Cs2Tl8LuAl9Ge10O40 in P-4 / HSE06 (remark: without LO-TO splitting) / top zone-centre optical mode 979 cm⁻¹
LiTiAlB6 in P6mm, no. 183 / r2SCAN / G-modulus 128 GPa / elastic modulus 302 GPa
Fe2Ni in I4/mmm, (001) surface / r2SCAN / γ_surf 2.41 J m-2
Al2WO6 in P42/mnm, no. 136, temperature: 300, grain: 20 / Boltzmann equation in r2SCAN+U / orientation-averaged phonon thermal conductivity at room temperature from r²SCAN+U Boltzmann transport calculations 15.33 W m-1 K-1 / lattice thermal conductivity along the least conductive direction at room temperature (BTE, r2SCAN+U) 14.43 W m-1 K-1 / lattice thermal conductivity anisotropy κ_max/κ_min at room temperature (r2SCAN+U, BTE) 1.09 / average phonon linewidth-to-frequency ratio at room temperature from the Boltzmann transport equation with r2SCAN+U 1.30 % / off-diagonal share of the phonon thermal conductivity at room temperature in an r2SCAN+U BTE calculation 4.00 % / mean phonon thermal conductivity κ_ph at room temperature and 20 nm grain size calculated using r2SCAN with a Hubbard U correction 5.4 W m-1 K-1
CaHfAs2 in R-3m / r2SCAN / calculated energy gap 0.00 eV
Sb4O5Cl2 in P21/c, no. 14 / r2SCAN+rVV10 / average volume per atom 19.4 Å3/atom [lab value: volume = 19.51 Å³/atom (293 K, diffraction)]
Al2Si5C5N2 in R3m, no. 160 / r2SCAN / average volume per atom 10.4 Å3/atom
Co2Ni2ZnSi5 in P-3m1, spin-orbit: if heavy / r2SCAN / Allen-Dynes logarithmic average frequency ω_ln (r2SCAN, any SOC correction included) 25.1 meV / λ × mean-squared phonon energy from r2SCAN (SOC correction included, if any) 187 meV²